Within PBEsol, CoO in R-3m is found to have a ρ of 7.109 g cm⁻³, a mean nearest-neighbor separation of 2.075 angstrom, an a-axis length of 2.750 angstrom, a c of 8.017 angstrom and an avg. NN distance at the Co site (6 neighbors) of 2.075 angstrom. In experiments on CoO (rocksalt, Fm-3m), the density is 6.5 g/cm³.
Within PBE, A15 V3Sb is found to have a ρ of 7.603 g cm⁻³, a mean nearest-neighbor separation of 2.539 angstrom, an a-axis length of 4.932 angstrom and an avg. NN distance at the V site (14 neighbors) of 2.866 angstrom. In experiments on it, a = 4.941 Å (A15).
Within PBEsol, ordered Hf0.5Zr0.5SiO4 in Amm2, no. 38 is found to have a ρ of 5.593 g cm⁻³, a mean nearest-neighbor separation of 1.860 angstrom, an a-axis length of 3.631 angstrom, a b of 5.972 angstrom, a c of 12.43 angstrom and an avg. NN distance at the Si site (4 neighbors) of 1.809 angstrom.
Sc3Y2N5 in R-3m was studied in PBEsol, where its ρ equals 5.119 g cm⁻³, its mean nearest-neighbor separation equals 2.298 angstrom, its a-axis length equals 3.275 angstrom, its c equals 40.09 angstrom and its avg. NN distance at the Y site (6 neighbors) equals 2.372 angstrom.
Within PBEsol, Sc2Ti2O7 in Fd-3m, no. 227 is found to have a ρ of 4.240 g cm⁻³.
Ta5CrC3Si3 in Cm, no. 8 was studied in PBEsol, where its ρ equals 11.41 g cm⁻³, its mean nearest-neighbor separation equals 2.225 angstrom, its a-axis length equals 17.30 angstrom, its b equals 3.107 angstrom, its c equals 5.843 angstrom and its lattice angle β of the conventional cell equals 93.61 degrees.
Within PBEsol, Nb3ZrO8 in Pmm2, no. 25 is found to have a ρ of 6.605 g cm⁻³, a mean nearest-neighbor separation of 2.051 angstrom, an a-axis length of 3.558 angstrom, a b of 6.988 angstrom, a c of 5.035 angstrom and an avg. NN distance at the Nb site (4 neighbors) of 2.060 angstrom.
Within PBE, RbScF4 in P4/mbm, no. 127 is found to have a ρ of 3.201 g cm⁻³, a mean nearest-neighbor separation of 2.205 angstrom, an a-axis length of 5.615 angstrom, a c of 6.794 angstrom and an avg. NN distance at the Sc site (6 neighbors) of 2.032 angstrom.
Within PBE, Zn6GaSb in P-6m2, no. 187 is found to have a ρ of 6.655 g cm⁻³, a mean nearest-neighbor separation of 2.750 angstrom, an a-axis length of 6.348 angstrom, a c of 4.174 angstrom and an avg. NN distance at the Zn site (12 neighbors) of 2.969 angstrom.
Ge2BiScS5 in P3m1, no. 156 was studied in rev-vdW-DF2, where its ρ equals 4.718 g cm⁻³, its mean nearest-neighbor separation equals 2.648 angstrom, its a-axis length equals 3.842 angstrom, its c equals 15.40 angstrom and its avg. NN distance at the Sc site (6 neighbors) equals 2.631 angstrom.
Within PBE, YAP (yttrium monoaluminate) is found to have a ρ of 5.204 g cm⁻³, a mean nearest-neighbor separation of 1.992 angstrom, an a-axis length of 5.395 angstrom, a b of 7.443 angstrom, a c of 5.209 angstrom and a minimum Al–neighbor distance d_min of 1.925 angstrom. Experimentally, it has a density of 5.35 g/cm³ (perovskite, from unit-cell volume) and a = 5.329, b = 7.37, c = 5.178 Å (single crystal, single-crystal X-ray diffraction, on the paper's own axes).
HfCSi in Fdd2, no. 43 (under 1.5 GPa pressure) was studied in PBE, where its ρ equals 8.757 g cm⁻³, its mean nearest-neighbor separation equals 2.019 angstrom and its avg. NN distance at the C site (14 neighbors) equals 2.827 angstrom.
Mo3MnN4 in P2/m, no. 10 was studied in PBE, where its ρ equals 8.578 g cm⁻³, its mean nearest-neighbor separation equals 2.116 angstrom, its a-axis length equals 4.893 angstrom, its b equals 2.838 angstrom, its c equals 5.561 angstrom and its lattice angle β of the conventional cell equals 90.04 degrees.
Within PBEsol, LiInSi2O6 in Pmm2, no. 25 is found to have a ρ of 4.431 g cm⁻³, a mean nearest-neighbor separation of 1.777 angstrom, an a-axis length of 3.202 angstrom, a b of 6.943 angstrom, a c of 4.617 angstrom and an avg. NN distance at the Si site (5 neighbors) of 1.740 angstrom.
BaPtIn in P-6m2, no. 187 was studied in PBEsol, where its ρ equals 8.589 g cm⁻³, its mean nearest-neighbor separation equals 2.969 angstrom, its a-axis length equals 4.648 angstrom, its c equals 4.622 angstrom and its avg. NN distance at the In site (3 neighbors) equals 2.683 angstrom.
Within PBEsol, hafnium(IV) sulfide (HfS2) in Fd-3m, no. 227 is found to have a ρ of 6.091 g cm⁻³, a mean nearest-neighbor separation of 2.528 angstrom, an a-axis length of 10.19 angstrom and an avg. NN distance at the Hf site (6 neighbors) of 2.528 angstrom. Experiment gives HfS2 (hexagonal, P-3m1) a density of 6 g/cm³.
Within PBEsol, Mg5Cd2O7 in C2/m, no. 12 is found to have a ρ of 5.161 g cm⁻³, a mean nearest-neighbor separation of 2.095 angstrom, an a-axis length of 9.830 angstrom, a b of 4.395 angstrom, a c of 6.898 angstrom and a lattice angle β of the conventional cell of 98.22 degrees.
Within PBE, ordered AgCl0.5Br0.5 in P3m1, no. 156 is found to have a ρ of 4.638 g cm⁻³, a mean nearest-neighbor separation of 2.662 angstrom, an a-axis length of 4.389 angstrom, a c of 21.32 angstrom and an avg. NN distance at the Ag site (4 neighbors) of 2.682 angstrom.
Within PBEsol, Sn2TiSiO8 in I-4m2, no. 119 is found to have a ρ of 5.378 g cm⁻³, a mean nearest-neighbor separation of 1.779 angstrom, an a-axis length of 6.562 angstrom, a c of 6.329 angstrom and an avg. NN distance at the Sn site (8 neighbors) of 2.210 angstrom.
Within PBEsol, Pb4Zn4S3Te5 in P3m1 is found to have a ρ of 6.112 g cm⁻³, a mean nearest-neighbor separation of 2.659 angstrom, an a-axis length of 4.138 angstrom, a c of 33.43 angstrom and an avg. NN distance at the Pb site (4 neighbors) of 3.046 angstrom.
ordered In1.5Al0.5O3 in Cm, no. 8 was studied in PBE, where its ρ equals 5.814 g cm⁻³, its mean nearest-neighbor separation equals 1.973 angstrom, its a-axis length equals 13.24 angstrom, its b equals 3.313 angstrom, its c equals 6.161 angstrom and its lattice angle β of the conventional cell equals 99.05 degrees.
Within PBEsol, ordered In0.2Ga0.4Al0.4Sb in R3m, no. 160 is found to have a ρ of 5.064 g cm⁻³, a mean nearest-neighbor separation of 2.673 angstrom, an a-axis length of 4.396 angstrom, a c of 53.90 angstrom and an avg. NN distance at the Sb site (4 neighbors) of 2.694 angstrom.
thorium monophosphide (ThP) in Pm-3m, no. 221 was studied in r2SCAN, where its ρ equals 9.700 g cm⁻³, its mean nearest-neighbor separation equals 3.081 angstrom, its a-axis length equals 3.558 angstrom and its avg. NN distance at the P site (8 neighbors) equals 3.081 angstrom. Experimentally, ThP (Fm-3m) has a density of 8.813 g/cm³ (X-ray).
ordered In0.5Ga1.5BSb3 in P3m1, no. 156 was studied in PBEsol, where its ρ equals 5.803 g cm⁻³, its mean nearest-neighbor separation equals 2.479 angstrom, its a-axis length equals 4.124 angstrom, its c equals 20.91 angstrom and its avg. 1NN shell distance (Sb site) equals 2.532 angstrom.
ordered HgS0.5Se0.25Te0.25 in P3m1, no. 156 was studied in PBEsol, where its ρ equals 7.798 g cm⁻³, its mean nearest-neighbor separation equals 2.595 angstrom, its a-axis length equals 4.313 angstrom, its c equals 14.18 angstrom and its avg. NN distance at the Hg site (4 neighbors) equals 2.652 angstrom.
HfSi5C4Ge2 in P3m1, no. 156 was studied in PBEsol, where its ρ equals 5.084 g cm⁻³, its mean nearest-neighbor separation equals 1.980 angstrom, its a-axis length equals 3.272 angstrom, its c equals 18.04 angstrom and its avg. NN distance at the Hf site (3 neighbors) equals 2.106 angstrom.
Within PBEsol, NbRu in P-6m2 is found to have a ρ of 10.50 g cm⁻³, a mean nearest-neighbor separation of 2.738 angstrom, an a-axis length of 2.843 angstrom, a c of 4.384 angstrom and an avg. NN distance at the Nb site (12 neighbors) of 2.790 angstrom.
Within r2SCAN, alpha-caesium tin iodide (uniaxially strained by -1% along [001]) is found to have a ρ of 4.348 g cm⁻³, a mean nearest-neighbor separation of 3.365 angstrom, a shortest Sn–neighbor distance in the first coordination shell of 3.090 angstrom, a maximum first-shell bond length around tin of 3.125 angstrom and an average transverse strain of 0.114 %.
CoCu in R-3m was studied in PBEsol, where its ρ equals 9.364 g cm⁻³, its mean nearest-neighbor separation equals 2.458 angstrom, its a-axis length equals 2.458 angstrom, its c equals 12.46 angstrom and its minimum Cu–neighbor distance d_min equals 2.458 angstrom.
Within PBE, Y2GeSiO7 in Cm, no. 8 is found to have a ρ of 4.245 g cm⁻³, a mean nearest-neighbor separation of 1.795 angstrom, an a-axis length of 6.981 angstrom, a b of 9.151 angstrom, a c of 4.894 angstrom and a lattice angle β of the conventional cell of 102.2 degrees.
ordered W0.25Mo0.75O2 in R-3, no. 148 was studied in PBEsol, where its ρ equals 8.060 g cm⁻³, its mean nearest-neighbor separation equals 2.008 angstrom, its a-axis length equals 7.009 angstrom, its c equals 8.711 angstrom and its avg. NN distance at the Mo site (6 neighbors) equals 2.049 angstrom.
Hg4Se3S in P-43m (+2.4% biaxial strain in the (001) plane) was studied in PBEsol, where its ρ equals 7.836 g cm⁻³, its mean nearest-neighbor separation equals 2.611 angstrom, its shortest S–neighbor distance in the first coordination shell equals 2.578 angstrom, its maximum first-shell bond length around sulfur equals 2.578 angstrom and its ε_⊥ (normal to the (001) plane) equals -3.714 %.